Simulation summary

monoclinic SbS₂ in P2₁ was studied in r²SCAN+rVV10, where its bulk modulus B0 equals 20 GPa.

MnSnO3 in R3c was studied in r²SCAN+U, where its bulk modulus B0 equals 180 GPa. As measured, MnSnO3 (perovskite, Pnma) has a bulk modulus of 196 GPa (powder, isothermal, high-pressure phase, extrapolated to zero pressure, K' assumed 4, diamond anvil cell XRD).

Within DFT-r2SCAN, cubic BaRb₆I₈ in Fm3̄m is found to have a bulk modulus B0 of 9 GPa.

monoclinic B₂₄C₃O₂ in Cm was studied in r²SCAN+rVV10, where its bulk modulus B0 equals 242 GPa.

Within DFT-r2SCAN, triclinic Al₂Mn₂O₇ in P1̄ is found to have a bulk modulus B0 of 234 GPa.

Be5CN2 in R-3m was studied in DFT-r2SCAN, where its bulk modulus B0 equals 187 GPa.

tetragonal Mn₃Ta₂Zr₂ in I4/mmm was studied in DFT-r2SCAN, where its bulk modulus B0 equals 127 GPa.

Within DFT-r2SCAN, monoclinic IrCaO₄ in P2/c is found to have a bulk modulus B0 of 106 GPa.

trigonal TaSc₂C₂ in P3̄m1 was studied in DFT-r2SCAN, where its bulk modulus B0 equals 139 GPa.

tetragonal U₂KO₆ in P4mm was studied in r²SCAN+U, where its bulk modulus B0 equals 148 GPa.

Within r²SCAN+U+rVV10, orthorhombic MnPb₂O₃ in Pmmn is found to have a bulk modulus B0 of 37 GPa.

orthorhombic nickel(II) pyrovanadate in Fdd2 was studied in r²SCAN+U, where its bulk modulus B0 equals 83 GPa.

BeCN2 in Pc was studied in DFT-r2SCAN, where its bulk modulus B0 equals 201 GPa.

rhombohedral SnY₂Se₄ in R3̄m was studied in DFT-r2SCAN, where its bulk modulus B0 equals 24 GPa.

tetragonal potassium monoferrite in I4̄2d was studied in r²SCAN+U, where its bulk modulus B0 equals 60 GPa.

Within DFT-r2SCAN, rhombohedral ScZnCH in R3̄m is found to have a bulk modulus B0 of 134 GPa.

cubic Co₃Ge₇ in Im3̄m was studied in DFT-r2SCAN, where its bulk modulus B0 equals 139 GPa.

tetragonal VBa₂P₄ in I4̄2d was studied in DFT-r2SCAN, where its bulk modulus B0 equals 43 GPa.

Within r²SCAN+D4, monoclinic Nb₂O₃I₄ in C2/c is found to have a bulk modulus B0 of 19 GPa.

Within DFT-r2SCAN, rhombohedral aluminium selenide in R3̄c is found to have a bulk modulus B0 of 83 GPa.

Within r²SCAN+U, monoclinic Cd₃CuO₄ in Pm is found to have a bulk modulus B0 of 88 GPa.

monoclinic Rb₁₂GaGe₄VS₁₈ in Cm was studied in r²SCAN+rVV10, where its bulk modulus B0 equals 20 GPa.

Within DFT-r2SCAN, tetragonal FeMn₃Ta₂ in P4/mmm is found to have a bulk modulus B0 of 175 GPa.

tetragonal Cu₂Mg₅As₄ in P4̄m2 was studied in DFT-r2SCAN, where its bulk modulus B0 equals 71 GPa.

tetragonal chromium(III) tantalate in I4₁md was studied in r²SCAN+U, where its bulk modulus B0 equals 233 GPa. Measurements on CrTaO4 (alloy, P42/mnm) find a bulk modulus of 181 GPa.

Within DFT-r2SCAN, orthorhombic Ir₂Zr₇B₁₀ in Cmmm is found to have a bulk modulus B0 of 232 GPa.

Be2SiO4 in I-4 was studied in DFT-r2SCAN, where its bulk modulus B0 equals 159 GPa. In experiments on Be2SiO4 (phenakite, R-3), the bulk modulus is 208.6 GPa (298 K).

Within r²SCAN+rVV10, triclinic OsTe₂Cl₁₂ in P1̄ is found to have a bulk modulus B0 of 15 GPa.

Within DFT-r2SCAN, beta-cristobalite AlPO4 in F-43m is found to have a bulk modulus B0 of 129 GPa. Experimentally, AlPO4 (berlinite, P3121) has a bulk modulus of 36 GPa (single crystal, isothermal, pressure derivative assumed 4, static compression).

tetragonal GaCuPt₂ in P4/mmm was studied in DFT-r2SCAN, where its bulk modulus B0 equals 214 GPa.

Within r²SCAN+U, Rb3Cu2O5 in Cmcm is found to have a bulk modulus B0 of 23 GPa.

τ-manganese aluminum was studied in DFT-r2SCAN, where its bulk modulus B0 equals 97 GPa.